DFT results

compound & symmetry & case & method & remark & result & experiment \\
\hline
NbW$_2$Mo$_2$ & Cm, no. 8 & +3.6% biaxial (001) strain at constant perpendicular cell length & r2SCAN & - & average nearest-neighbor distance 2.764 Å; minimum first-shell distance around Nb 2.764 Å; longest Nb–X distance (X = first-shell neighbor) 2.880 Å & - \\
ordered Hg$_{0.5}$Zn$_{0.5}$S$_{0.5}$Se$_{0.5}$ & R3m, no. 160 & under biaxial strain of +2% in the (0001) plane & PBEsol & - & volume per atom 24.4 Å³ per atom & - \\
LaRu2Si2 & I4/mmm & - & PBE & - & ρλ along the c-axis 9.599 10⁻¹⁶ Ω m² & - \\
Ru7Co & Pmmm & +2.4% biaxial strain in the (001) plane & r2SCAN & - & magnetic moment per atom 0.28 μB/atom & - \\
ordered LiTa$_{0.5}$Nb$_{0.5}$O$_3$ & R3, no. 146 & +2.25% biaxial (10$\bar{1}$0) strain at constant perpendicular cell length & PBEsol & - & E(ε) − E(0) 5.519 meV atom⁻¹; average in-plane stress (tensile positive) 3.841 GPa & - \\
HfSSe & P3m1, no. 156 & - & r2SCAN+rVV10 & - & single-crystal elastic constant C13 8.68 GPa; single-crystal elastic constant C33 36.60 GPa; single-crystal elastic constant C44 10.54 GPa; Voigt-Reuss-Hill Poisson ratio ν$_{VRH}$ 0.217 & - \\
Ag$_2$PbGeO$_4$ & P$\bar{3}$m1, no. 164 & under 2 GPa pressure & SevenNet-l3i5 (machine-learned potential) & - & volume per atom 15.2 Å³ per atom & - \\
dhcp aluminium & - & under biaxial strain of +3% in the (0001) plane & EAM (force field) & - & lowest q = 0 optical phonon frequency ν$_{opt}$ (minus sign if imaginary) 69.91 cm^-1 & - \\
ordered SnS$_{0.5}$Se$_{1.5}$ & P$\bar{3}$m1, no. 164 & P$\bar{3}$m1 ordered phase, 25% dissimilar pairs & PBEsol+D3(BJ) & doubtful: it relaxed to a cell whose proportions differ from the given one's by over 8% & energy relative to the P3m1 ordering 0.030 meV atom⁻¹ & - \\
HfO$_2$ (hafnium dioxide) & P4$_2$/nmc, no. 137 & - & r2SCAN & - & calculated smallest valence-to-conduction band gap at the same k-point 5.336 eV & HfO2 (monoclinic, P21/c): smallest direct gap = 5.61 eV (powder, 300 K, diffuse reflectance) \\
CdZnSeS & Pmm2 & -2% biaxial strain in the (001) plane & PBE+D4 & - & calculated smallest valence-to-conduction band gap at the same k-point 0.907 eV & Cd0.5Zn0.5S0.5Se0.5 (wurtzite, P63mc): band gap = 2.43 eV (film, 300 K, optical transmission) \\
YScGaN3 & P3m1 & -3.6% biaxial strain in the (0001) plane & PBEsol & - & E(ε) − E(0) 44.68 meV atom⁻¹; average in-plane stress (tensile positive) -17.93 GPa & - \\
HfZr3O8 & P1 & -1.5% uniaxial strain along [001] & PBE & - & volume per atom 11.8 Å³ per atom & - \\
ordered PtGe$_{0.25}$Si$_{0.75}$ & Pm, no. 6 & under biaxial strain of -0.5% in the (001) plane & PBE & - & unit-cell edge length a 5.681 Å; b 3.633 Å; lattice constant c 6.078 Å; ρ 12.41 g/cm3; average nearest-neighbor distance 2.445 Å; minimum first-shell distance around Pt 2.417 Å & - \\
γ-trisilicon tetranitride & Fd$\bar{3}$m, no. 227 & - & PBEsol & - & unit-cell edge length a 7.746 Å; ρ 4.010 g/cm3; average nearest-neighbor distance 1.807 Å; minimum pair distance r$_{min}$ around Si sites 1.777 Å & a = 7.8 Å (γ, powder, X-ray diffraction), density = 4 g/cm³ (γ) \\
ordered GaTe$_{0.25}$Se$_{0.25}$S$_{0.5}$ & Amm2, no. 38 & - & r2SCAN & - & volume per atom 23.9 Å³ per atom & - \\
Y$_2$O$_3$ (yttrium(III) oxide) & P6/mmm, no. 191 & initial structure: P321 & LDA & - & volume per atom 17.6 Å³ per atom & Y2O3 (Ia-3): volume = 14.89 Å³/atom (diffraction) \\
Sr$_3$Ga & Fm$\bar{3}$m, no. 225 & - & PBEsol & without LO-TO splitting & maximum zone-center phonon frequency (no LO-TO splitting) 118 cm^-1 & - \\
AuBO2 & R-3m & - & r2SCAN & doubtful: it includes the strain energy of another functional's geometry & formation enthalpy -0.55 eV/atom & - \\
TaWS$_2$Se$_2$ & P3m1, no. 156 & +2.4% biaxial (0001) strain at constant perpendicular cell length & r2SCAN+rVV10 & - & calculated band gap 0.00 eV & - \\
Heusler Ni$_2$MnGe & - & - & PW91 & - & calculated band gap 0.00 eV & - \\
SnSe (tin(II) selenide) & - & 2D slab & LDA & - & ionization energy 4.39 eV & - \\
GeSi$_2$ & Cm, no. 8 & - & GFN1-xTB (tight binding) & - & volume per atom 22.8 Å³ per atom & - \\
Hf2TiO6 & Immm & - & r2SCAN & doubtful & m$_e$* 2.81 m_e & - \\